DFT results

When the (10-10) surface of AlInO3 (P63/mmc) (11.3 Å film) is calculated with optB88-vdW, the calculated lowest direct bandgap is 1.448 eV.
We ran DFT-LDA on InGaAlAs3 (P3m1) and found that its calculated lowest direct bandgap is 0.146 eV.
We ran GGA-PBE on a (001)-oriented film of O4 Ti1 Zr1 (thickness ≈ 8 Å, indexed as {001} in the underlying tetragonal cell, Se substituted for the outermost O) and found that its calculated lowest direct bandgap is 1.010 eV.
We ran r2SCAN+rVV10 on a two-dimensional (2D) nanosheet of As1 F1 Pt1 (P3m1) (2 ML) and found that its calculated lowest direct bandgap is 0.642 eV.
We ran GGA-PBEsol on the (11-20) surface of GeSi2C2Sn (P3m1) (3.5 Å film) and found that its calculated lowest direct bandgap is 0.875 eV.
Experimentally, HGaO2 (Pnma) has a band gap of 4.9 eV (nanostructure, UV-vis absorption). When the (010) facet of α-HGaO<sub>2</sub> (6.0 Å thick film) is calculated with HSE06@PBE, the calculated lowest direct bandgap is 4.729 eV.
Measurements on bulk GeBi2Te4 (R-3m) find an optical gap of 0.23 eV (298 K). When a sheet of GeBi2Te4 (R3m) (1 layer) is calculated with r2SCAN meta-GGA, the calculated lowest direct bandgap is 0.779 eV.
As measured, bulk Sb2 Se3 (orthorhombic, Pnma) has a smallest direct gap of 1.17 eV (298 K). We ran DFT-LDA on a two-dimensional (2D) nanosheet of Sb2 Se3 (Pnma) (1-layer-thick film) and found that its calculated lowest direct bandgap is 0.769 eV.
Experimentally, bulk Mg1 O1 (rock-salt, Fm-3m) has a band gap of 7.8 eV (approximate). We ran revPBE on the (110) facet of Mg1 O1 (9.0 Å thick film) and found that its calculated lowest direct bandgap is 2.115 eV.
We ran PBE+D3(BJ) on Ag1 Al1 Cl4 (C2/m) and found that its calculated lowest direct bandgap is 3.134 eV.
When the (110) facet of Cl2 Li1 Na1 (P4/mmm) (13.4 Å thick film) is calculated with revPBE, the calculated lowest direct bandgap is 5.579 eV.
Experiment gives Mg1 O4 Zn3 (alloy, P63mc) a band gap of 3.83 eV (film, optical absorption). We ran AM05 on the (010) facet of Mg1 O4 Zn3 (Amm2) (7.8 Å thick film) (remark: doubtful: the gap is so narrow that the bands may be crossed or inverted) and found that its calculated lowest direct bandgap is 0.086 eV.
We ran GGA-PBE on the (11-20) facet of Ge3 Si1 (P3m1) (8.0 Å film with H-terminated surfaces) and found that its calculated lowest direct bandgap is 1.633 eV.
We ran DFT-LDA on a two-dimensional (2D) nanosheet of Cd1 P2 S6 Zn1 (C2) (2 ML) and found that its calculated lowest direct bandgap is 2.277 eV.
We ran PBE0@PBE on the (010) surface of Ga2AlP3 (Imm2) (11.7 Å film) and found that its calculated lowest direct bandgap is 3.187 eV.
When AlNbO4 (Pnc2) is calculated with GGA-PBE, the calculated lowest direct bandgap is 3.378 eV.
Experiment gives bulk SiO2 (P42/mnm) an optical gap of 8.75 eV (single crystal, 290 K, optical absorption threshold). We ran HSE06 hybrid DFT on the (0001) facet of alpha-quartz SiO<sub>2</sub> (P3<sub>2</sub>21) (5.5 Å thick film) and found that its calculated lowest direct bandgap is 5.356 eV.
We ran HSE06 hybrid DFT on the (11-20) surface of CdZnTe2 (P3m1) (4.4 Å film) and found that its calculated lowest direct bandgap is 3.292 eV.
We ran DFT-LDA on a two-dimensional (2D) nanosheet of Mg1 O4 Sn3 (Pmm2) (2 ML) and found that its calculated lowest direct bandgap is 1.599 eV.
We ran revPBE+D3(BJ) on the (110) facet of Mg4 O5 Zn1 (I4/mmm) (8.5 Å thick film) and found that its calculated lowest direct bandgap is 3.271 eV.
When a sheet of HfSeTe (P3m1) (1 layer) is calculated with MS2 (remark: doubtful: the gap is so narrow that the bands may be crossed or inverted), the calculated lowest direct bandgap is 0.831 eV.
Experiment gives InS (Pnnm) a smallest direct gap of 2.45 eV (single crystal, 290 K, electroreflectance). We ran HSE06@PBE on orthorhombic InS and found that its calculated lowest direct bandgap is 2.252 eV.
We ran r2SCAN meta-GGA on the (11-20) facet of Ca1 Cu1 P1 (P6<sub>3</sub>/mmc) (6.1 Å thick film) and found that its calculated lowest direct bandgap is 0.752 eV.
When the (11-20) facet of As1 Ga1 In1 P1 (P3m1) (8.1 Å thick film) is calculated with r2SCAN meta-GGA, the calculated lowest direct bandgap is 1.841 eV.